DFT results

rutile VO₂ (space group P4₂/mnm) (uniaxial [110] strain of +2%, laterally clamped) was studied in r²SCAN, where its magnetic moment equals 0.3 μB/atom.
Within LDA, MnGa₂Sn₆ (space group P6̄2m) (remark: not the ground state) is found to have a magnetic moment of 0.3 μB/atom.
NbFe₅ (space group F4̄3m) (P = 6 GPa) was studied in r²SCAN+rVV10, where its magnetic moment equals 1.9 μB/atom.
Ni₃Rh (space group Pm3̄m) was studied in r²SCAN, where its magnetic moment equals 0.9 μB/atom.
Within ωB97X, ilmenite-type MnNiO₃ ((0001) in-plane biaxial strain of -3%, no out-of-plane cell relaxation) is found to have a magnetic moment of 0.2 μB/atom. In experiments on unstrained MnNiO3 (R-3), the saturation moment per atom is 0.152 μB (0 K).
Within r²SCAN+rVV10, CrTi₂SiC₄ (space group P3m1) is found to have a magnetic moment of 0.2 μB/atom.
Within PBEsol, Sc5FePo6 (space group P-31m) (remark: not the ground state) is found to have a magnetic moment of 0.3 μB/atom.
Mn₂OsC₆As₆ (space group P3̄1m) was studied in PBEsol, where its magnetic moment equals 0.7 μB/atom.
Within HSE06+D3(BJ), V2CdCl6 (space group C2/m) (remark: not the ground state) is found to have a magnetic moment of 0.7 μB/atom.
1T-VTe₂ was studied in r²SCAN+D3(BJ), where its magnetic moment equals 0.4 μB/atom.
LiFeCl₆ (space group P1̄) (using the LiRuCl₆ cell parameters) was studied in optPBE-vdW, where its magnetic moment equals 0.0 μB/atom.
Mn₃FeRu₂Ni₃Ga₃ (space group Imm2) was studied in optB88-vdW, where its magnetic moment equals 1.0 μB/atom.
Ba3CoN2O (space group P4/mmm) was studied in r²SCAN, where its magnetic moment equals 0.4 μB/atom.
MoAu₆Zn (space group P4/mmm) was studied in r²SCAN+rVV10, where its magnetic moment equals 0.4 μB/atom.
Within r²SCAN, TiRhNiCu (space group Pmmm) (using the HfRhNiCu cell parameters) is found to have a magnetic moment of 0.0 μB/atom.
Pt8NiPd (space group P4/m) (-0.8% biaxial strain in the (001) plane) was studied in HSE06, where its magnetic moment equals 0.5 μB/atom.
Within r²SCAN, LiFeF₄ (space group Cmmm) (uniaxial strain ∥ [100]: +0.8%) is found to have a magnetic moment of 0.0 μB/atom.
La2CoNi5Cu4 (space group Cmmm) was studied in HSE06, where its magnetic moment equals 0.3 μB/atom.
Fe₂TaGe (space group Fm3̄m) was studied in mBEEF, where its magnetic moment equals 0.2 μB/atom.
FeCo₄Mn (space group P6/mmm) (uniaxial [0001] strain of +2.4%, laterally clamped) was studied in LDA (remark: doubtful), where its magnetic moment equals 0.6 μB/atom.
Within HSE06, Bi2VO5 (space group Cmc21) is found to have a magnetic moment of 0.1 μB/atom.
Within r²SCAN, CdPdNiIn (space group F4̄3m) (using the MgPdNiIn cell parameters) is found to have a magnetic moment of 0.0 μB/atom.
Within r²SCAN0, InGaAlVAs₄ (space group Pm) (uniaxial strain ∥ [100]: +2.4%) is found to have a magnetic moment of 0.2 μB/atom.
TiAgF6 (space group P-1) (+1.5% biaxial strain in the (001) plane) was studied in HSE06, where its magnetic moment equals 0.1 μB/atom.
Within r²SCAN, Li₃CeBi₂ (space group P3̄m1) ((101̄0) in-plane biaxial strain of +1.5%, no out-of-plane cell relaxation) is found to have a magnetic moment of 0.2 μB/atom.
Ba₂IrZnO₆ (space group Fm3̄m) (P = 3 GPa) was studied in HSE06 (remark: not the ground state; doubtful: two programs disagree under PBEsol), where its magnetic moment equals 0.3 μB/atom.
α-O (space group C2/m) (P = 6 GPa) was studied in HSE06+D3, where its magnetic moment equals 1.0 μB/atom.
CrFeCoGe (space group F4̄3m) was studied in OFR2 (remark: doubtful), where its magnetic moment equals 0.7 μB/atom. Experiment gives it a saturation moment per atom of 0.75 μB (polycrystal, 5 K, M(H) in a PPMS).
LaCoSi (space group P4/nmm) was studied in rev-vdW-DF2, where its magnetic moment equals 0.1 μB/atom.
monoclinic wolframite-type CuWO₄ (space group P2/c) (+3% biaxial strain parallel to (010)) was studied in PBEsol (remark: not the ground state), where its magnetic moment equals 0.2 μB/atom.
ZrNiCuZn (space group F4̄3m) (using the TiNiCuZn cell parameters) was studied in r²SCAN-L, where its magnetic moment equals 0.0 μB/atom.
Within r²SCAN, CaMnSe₂O₈ (space group C2/m) (using the CaMnS₂O₈ cell parameters) is found to have a magnetic moment of 0.4 μB/atom.